Calculated properties

Compound  Symmetry  Case  Method  Volume per atom [Å³ per atom]  measured
AlMoNbAg  P4mm  -  MACE-MPA-0 (machine-learned potential)  17.1  -
InCuPd2  P4/mmm  -  DFT (PBEsol)  15.0  -
B2 iron monosilicide  -  under 12 GPa  PET-OMAD-S (machine-learned potential)  9.8  -
HfS  P63mc  -  DFT (PBEsol)  20.0  -
Al3NiRu2  P-3m1  ε_biax = +4.5% in the (0001) plane  DFT-LDA  13.3  -
Ti2VSiC4  P3m1  under uniaxial strain of -1.5% in the [11-20] direction  HSE12s  11.6  -
niobium diphosphide  C2/m  under uniaxial strain of +2.4% in the [010] direction  AM05  15.7  -
FeNi5Zn2C2  I4/mmm  -  DFT (PBEsol)  10.2  -
ZnBe3SeTe3  Pm  -  MACE-MPA-0 (machine-learned potential)  23.1  -
indium orthoniobate  Pnc2  ε_biax = -2.4% in the (001) plane  r2SCAN meta-GGA  11.9  unstrained InNbO4 (P2/c): volume 11.96 Å³/atom (diffraction)
Zn2Rb3KSe4  Cm  -  MACE-MPA-0+D3(BJ) (machine-learned potential)  30.7  -
wurtzite BeSe  P63mc  -  PET-MAD-S 1.6+D3(BJ) (machine-learned potential)  17.0  -